Computed values

DFT-PBEsol gives NbSiC2 (P-4m2) (Pm order with 67% unlike pairs) (remark: doubtful) a density of states N(E) averaged over approximately EF ± 0.4 eV of 0.581 states/eV per atom. DFT-PBE predicts that monoclinic ZrGeSi (P2) (under an applied pressure of 8 GPa) has a density of states N(E) averaged over approximately EF ± 0.4 eV of 0.334 states/eV per atom. DFT (LDA) gives Na2SnCAsO7 (P21/m) a density of states N(E) averaged over approximately EF ± 0.4 eV of 0.152 states/eV per atom. DFT-PBE predicts that monoclinic ZrTi₅N₆ (C2/m) (biaxially strained by -3% in the (001) plane, cell otherwise fixed) has a density of states N(E) averaged over approximately EF ± 0.4 eV of 0.387 states/eV per atom, a strain energy Es of 41.37 meV/atom and a mean in-plane normal stress in the tension-positive convention of -23.93 GPa. DFT (LDA) gives monoclinic TiPt₃SSe₇ (Pm) (under an applied pressure of 2 GPa) a density of states N(E) averaged over approximately EF ± 0.4 eV of 0.264 states/eV per atom. vdW-DF-cx gives rhombohedral LiBi₆Se₈ (R-3) (same cell size and shape as LiMo₆Se₈) a density of states N(E) averaged over approximately EF ± 0.4 eV of 0.392 states/eV per atom. DFT-PBEsol predicts that tetragonal CuMnSb (I-4m2) ((110) plane strained biaxially by +0.75%) has a density of states N(E) averaged over approximately EF ± 0.4 eV of 0.402 states/eV per atom, a highest spin moment of any atom of 3.742 Bohr magnetons, a strain energy Es of 0.386 meV/atom and a mean in-plane normal stress in the tension-positive convention of 0.674 GPa. Experimentally, unstrained CuMnSb (F-43m) has an ordered moment of 3.8 μB (single crystal, for Mn, single-crystal neutron diffraction at low temperature). PBE+D3(BJ) predicts that hexagonal Mo₃ReS₈ (P-6m2) ((0001) plane strained biaxially by -3%) has a density of states N(E) averaged over approximately EF ± 0.4 eV of 0.211 states/eV per atom, a highest spin moment of any atom of 0.000 Bohr magnetons, a strain energy Es of 21.94 meV/atom and a mean in-plane normal stress in the tension-positive convention of -7.315 GPa. GFN1-xTB (tight binding) gives hexagonal TaW₂MoSe₈ (P-6m2) a density of states N(E) averaged over approximately EF ± 0.4 eV of 0.278 states/eV per atom. rev-vdW-DF2 predicts that trigonal TiMo₃Se₃Te₅ (P3m1) ((0001) plane strained biaxially by -1.5%) has a density of states N(E) averaged over approximately EF ± 0.4 eV of 0.344 states/eV per atom, a strain energy Es of 5.257 meV/atom and a mean in-plane normal stress in the tension-positive convention of -2.270 GPa. PBE+D3(BJ) predicts that hexagonal HfMo₃S₈ (P-6m2) has a density of states N(E) averaged over approximately EF ± 0.4 eV of 0.105 states/eV per atom. DFT-PBEsol predicts that monoclinic Sn₅Si₇ (Cm) (biaxially strained by +2% in the (001) plane, cell otherwise fixed) has a density of states N(E) averaged over approximately EF ± 0.4 eV of 0.097 states/eV per atom, a strain energy Es of 9.474 meV/atom and a mean in-plane normal stress in the tension-positive convention of 2.854 GPa. DFT-PBE gives hexagonal MgFe₆Ga₆ (P6/mmm) a density of states N(E) averaged over approximately EF ± 0.4 eV of 0.497 states/eV per atom, a spin polarization near the Fermi level of -27.83 % and a highest spin moment of any atom of 1.835 Bohr magnetons. DFT-PBEsol predicts that orthorhombic Ag₇In₅ (Imm2) (+1.6% axial strain in the [100] direction) has a density of states N(E) averaged over approximately EF ± 0.4 eV of 0.262 states/eV per atom and a uniaxial normal stress (compression negative) of 1.075 GPa. WC gives trigonal Ti₃MoS₇Se (P3m1) (+1.2% axial strain in the [11-20] direction) (remark: doubtful) a density of states N(E) averaged over approximately EF ± 0.4 eV of 0.335 states/eV per atom. DFT (r2SCAN) predicts that pyrochlore cadmium osmate has a density of states N(E) averaged over approximately EF ± 0.4 eV of 0.545 states/eV per atom.